Relaxed structures from a DFT study of 2H-WSe2 (P63/mmc) with Cl on 1% of the Se sites (3.2×10²⁰ cm⁻³); bulk layered crystal, periodic array of neutral dopants, at the undoped r2SCAN+rVV10 lattice

They can include metastable forms, forms that only their symmetry keeps from distorting, and reference structures, such as a clean host or a free molecule. Many lattices were held, and may come from another functional.

A doped cell (1 Cl, 99 Se and 50 W atoms), relaxed in r2SCAN+rVV10 on the undoped crystal's lattice:
150
Lattice="0 0 13.1509 16.5001 0 0 8.2501 14.2895 0" pbc="T T T"
Se 1.65 0.953 1.621
Se 4.95 0.953 1.619
Se 8.25 0.953 1.619
Se 11.55 0.953 1.621
Se 14.85 0.953 1.619
Se 3.3 3.81 1.619
Se 6.6 3.811 1.619
Se 9.9 3.81 1.619
Se 13.2 3.81 1.621
Se 16.5 3.81 1.621
Se 4.95 6.668 1.619
Se 8.25 6.668 1.619
Se 11.55 6.668 1.62
Se 14.85 6.668 1.619
Se 18.151 6.668 1.62
Se 6.6 9.527 1.621
Se 9.9 9.527 1.621
Se 13.2 9.527 1.619
Se 16.5 9.527 1.619
Se 19.801 9.527 1.621
Se 8.25 12.384 1.619
Se 11.55 12.385 1.621
Se 14.85 12.385 1.62
Se 18.151 12.385 1.621
Se 21.45 12.384 1.619
W 3.301 1.906 3.29
W 6.6 1.906 3.289
W 9.9 1.906 3.29
W 13.201 1.904 3.29
W 16.499 1.904 3.29
W 4.95 4.763 3.289
W 8.25 4.763 3.289
W 11.549 4.763 3.289
W 14.85 4.764 3.29
W 18.151 4.763 3.289
W 6.6 7.62 3.29
W 9.899 7.621 3.289
W 13.201 7.621 3.288
W 16.5 7.621 3.288
W 19.801 7.621 3.289
W 8.249 10.48 3.29
W 11.551 10.479 3.29
W 14.85 10.479 3.288
W 18.15 10.479 3.29
W 21.451 10.48 3.29
W 9.898 13.337 3.29
W 13.2 13.338 3.289
W 16.5 13.338 3.289
W 19.802 13.337 3.29
W 23.1 13.337 3.287
Se 14.85 0.95 4.961
Se 1.65 0.953 4.959
Se 4.95 0.953 4.959
Se 8.25 0.953 4.959
Se 11.55 0.953 4.959
Se 3.301 3.811 4.959
Se 6.6 3.811 4.959
Se 9.899 3.811 4.959
Se 13.2 3.81 4.959
Se 16.5 3.81 4.959
Se 4.95 6.668 4.959
Se 8.25 6.668 4.959
Se 11.55 6.669 4.958
Se 14.85 6.669 4.958
Se 18.15 6.669 4.958
Se 6.6 9.526 4.959
Se 9.9 9.526 4.959
Se 13.201 9.526 4.958
Se 16.5 9.526 4.958
Se 19.8 9.526 4.959
Se 8.248 12.386 4.961
Se 11.55 12.384 4.959
Se 14.85 12.384 4.958
Se 18.15 12.384 4.959
Se 21.453 12.386 4.961
Se 3.292 1.901 8.198
Se 6.6 1.906 8.193
Se 9.908 1.901 8.198
Se 13.205 1.901 8.187
Se 16.495 1.901 8.187
Se 4.95 4.763 8.193
Se 8.25 4.763 8.193
Se 11.549 4.763 8.191
Se 14.85 4.765 8.188
Se 18.151 4.763 8.191
Se 6.6 7.631 8.198
Se 9.9 7.62 8.191
Se 13.2 7.621 8.188
Se 16.5 7.621 8.188
Se 19.801 7.62 8.191
Se 8.249 10.486 8.187
Se 11.551 10.478 8.188
Se 14.85 10.479 8.188
Se 18.149 10.478 8.188
Se 21.451 10.486 8.187
Se 9.894 13.334 8.187
Se 13.201 13.338 8.191
Se 16.5 13.338 8.191
Se 19.806 13.334 8.187
Cl 23.1 13.337 8.278
W 1.631 0.942 9.864
W 11.569 0.942 9.864
W 4.95 0.95 9.863
W 8.25 0.95 9.863
W 14.85 0.965 9.873
W 3.298 3.811 9.863
W 6.6 3.811 9.865
W 9.902 3.811 9.863
W 13.202 3.807 9.857
W 16.499 3.807 9.857
W 4.948 6.67 9.863
W 8.252 6.67 9.863
W 11.553 6.67 9.861
W 14.85 6.671 9.859
W 18.147 6.67 9.861
W 6.6 9.548 9.864
W 9.898 9.529 9.857
W 13.202 9.525 9.859
W 16.498 9.525 9.859
W 19.803 9.529 9.857
W 8.26 12.378 9.873
W 11.546 12.385 9.857
W 14.85 12.381 9.861
W 18.154 12.385 9.857
W 21.44 12.378 9.873
Se 3.293 1.901 11.529
Se 6.6 1.904 11.534
Se 9.907 1.901 11.529
Se 13.211 1.909 11.539
Se 16.49 1.909 11.539
Se 4.949 4.764 11.534
Se 8.251 4.764 11.534
Se 11.553 4.764 11.531
Se 14.85 4.764 11.528
Se 18.147 4.764 11.531
Se 6.6 7.629 11.529
Se 9.902 7.624 11.531
Se 13.201 7.622 11.531
Se 16.499 7.622 11.531
Se 19.798 7.624 11.531
Se 8.258 10.486 11.539
Se 11.55 10.479 11.528
Se 14.85 10.478 11.531
Se 18.15 10.479 11.528
Se 21.442 10.486 11.539
Se 9.898 13.326 11.539
Se 13.199 13.334 11.531
Se 16.501 13.334 11.531
Se 19.802 13.326 11.539
Se 23.1 13.337 11.532
